## AlCoFe₄ (P4/mmm)
PBEsol results
enthalpy of formation: -0.11 eV atom⁻¹

## PtPdAgB (R3m)
PBEsol results
bulk modulus B: 151 GPa

## AlAuNiZr (P3̄m1)
LDA results
remark: doubtful: it includes the strain energy of another functional's geometry
enthalpy of formation: -0.64 eV atom⁻¹

## ReO3-type CaF₆Zr(0 0 1), t_film = 8.5 Å
HSE06 results
calculated band gap: 9.10 eV

## CrNTi (P4/nmm), neutral vacancy on the N sublattice, 24-site supercell, all Δμ = 0 relative to the elemental phases
PBEsol results
defect formation enthalpy ΔHf: 3.25 eV

## Cl₂Hg₃Te₂ (I2₁3), I substitutional on Te, sublattice concentration 1/8
HSE06 results
calculated widest gap in the density of states around EF: 2.281 eV
calculated energy separation between the highest filled and lowest empty states: 0.000 eV
expt.: undoped Cl2Hg3Te2 (I213): band gap = 2.6 eV

## Mg4Pd5Bi (P4/mmm)
LDA results
mean density of states in a window of roughly ±0.2 eV centred on EF: 0.357 states/eV per atom

## Hf4Fe (I4/m), (100) surface, 7.7 Å film
r2SCAN+rVV10 results
mean density of states in a window of roughly ±0.2 eV centred on EF: 0.897 states/eV per atom
degree of spin polarisation around EF: 13.39 %
largest single-site spin moment (m_max): 1.266 Bohr magnetons

## ordered Hf₀.₈Ti₀.₂Se₂ (P3̄m1)
r2SCAN+D3(BJ) results
unit-cell edge length a: 3.716 Å
c-axis lattice parameter: 30.82 Å

## Au₄In (C2/m), neutral In-on-Au antisite, in the gold-rich limit, using a cell of 30 atoms
r2SCAN results
defect formation enthalpy ΔHf: 0.43 eV

## PbZrO3 (Pbam), S substituting for O (site 5 of 5), 1 in 24
PBEsol results
substitution energy: 2.92 eV

## AlB2-type B₂Sc(101̄1), t_film = 4.3 Å
SevenNet-0 (machine-learned potential) results
surface energy: 1.92 J/m2

## ordered Ga₀.₅Al₀.₅P₀.₅Sb₀.₅ (Pm)
HSE06 results
calculated widest gap in the density of states around EF: 1.028 eV
calculated energy separation between the highest filled and lowest empty states: 1.028 eV

## Ba₂MnSe₆Ti, film, in (101̄0) orientation,, ca. 12 Å thick, outermost selenium exchanged for sulfur
PBEsol results
avg. NN distance rNN: 2.568 Å
separation of the outermost nuclei along the surface normal: 9.800 Å
nearest-neighbor distance between a substituted site and the rest of the film: 2.308 Å

## AgCdInSe₃(0 1 0) (Cm), t_film = 6.4 Å
vdW-DF3-opt2 results
E_vac − E_CBM: 4.63 eV

## AlCu₂Y₃ (P4/mmm), neutral vacancy on the Al sublattice, 24-site supercell, all Δμ = 0 relative to the elemental phases
LDA results
remark: doubtful: it includes the strain energy of another functional's geometry
defect formation enthalpy ΔHf: 1.86 eV

## AlAu₄MgZn₂ (R3̄m), Si substitutional on Al, sublattice concentration 1/4
HSE06 results
remark: doubtful: it includes the strain energy of another functional's geometry
substitution energy: 1.69 eV

## RuW3Ni2Cu2Al8 (Fmmm)
PET-OMat-S (machine-learned potential) results
VRH shear modulus G: 60.03 GPa
Young's modulus (Voigt–Reuss–Hill average): 159.2 GPa
ω_max(Γ) of the simulation cell: 342.7 cm⁻¹
Voigt-Reuss-Hill Poisson ratio ν_VRH: 0.326
longitudinal sound velocity vl (polycrystalline): 5.297 km/s
S-wave velocity of the polycrystalline material: 2.690 km/s

## AuGa₇La₂ (P4̄m2)
r2SCAN+SOC results
mean density of states in a window of roughly ±0.4 eV centred on EF: 0.270 states/eV per atom

## normal spinel Al₂NiO₄, Ti substitutional on Al, sublattice concentration 1/8
HSE06 results
remark: doubtful
net spin magnetization integrated over the cell: 7 Bohr magnetons
largest single-site spin moment (m_max): 1.757 Bohr magnetons

## O₅VY₂ (C2/c), W substitutional on Y (6-fold site), sublattice concentration 1/8
HISS results
calculated energy separation between the highest filled and lowest empty states: 1.597 eV
net spin magnetization integrated over the cell: 7 Bohr magnetons
largest single-site spin moment (m_max): 1.498 Bohr magnetons

## GeSi₄Sn(1 0 0) (I4̄m2), d_slab = 8.0 Å, hydrogen termination
PBEsol results
valence band maximum below the vacuum level: 4.43 eV

## CaAg2Ge2 (I4/mmm)
PBEsol results
mean density of states in a window of roughly ±0.4 eV centred on EF: 0.316 states/eV per atom

## AgBi₂ClSe₃ (P2₁/m), I substitutional on Cl, sublattice concentration 1/4
r2SCAN+rVV10 results
calculated widest gap in the density of states around EF: 0.772 eV
calculated energy separation between the highest filled and lowest empty states: 0.772 eV

## AgMnZn (P4/nmm), neutral C interstitial defect, 24-site supercell, all Δμ = 0 relative to the elemental phases
LDA results
remark: doubtful: it includes the strain energy of another functional's geometry
defect formation enthalpy ΔHf: 2.54 eV

## ordered YCuGe₀.₅Sn₀.₅ (P3m1)
PBEsol results
enthalpy of formation: -0.68 eV atom⁻¹

## PdSe₆Ta₂ (C2/m), neutral Ta-on-Pd antisite, 45-site supercell, all Δμ = 0 relative to the elemental phases
r2SCAN+rVV10 results
defect formation enthalpy ΔHf: 0.73 eV

## MgInAlO4 (Cm), Si substituting for Al (4-fold site), 1 in 4
LDA results
remark: doubtful: it includes the strain energy of another functional's geometry
substitution energy: 2.48 eV

## H₄NiRb₂(1 0 0) (I4/mmm), t_film = 5.9 Å
PBEsol results
E_vac − E_CBM: 1.50 eV

## Mg₄Pt₃ (R3̄m)
HSE06 results
mean density of states in a window of roughly ±0.4 eV centred on EF: 0.279 states/eV per atom

## NiPdZn₅ (P4/mmm), Fe substitutional on Ni, sublattice concentration 1/4
PBEsol results
unit-cell edge length a: 4.052 Å
c-axis lattice parameter: 5.985 Å
average nearest-neighbor distance at the 8-coordinate dopant site: 2.418 Å
atomic volume change ΔΩ/Ω0: 0.441 %

## Bi₂O₁₂S₃ (C2/c), Ge substitutional on Bi, sublattice concentration 1/4
DD-r2SCANH results
remark: doubtful
calculated widest gap in the density of states around EF: 3.884 eV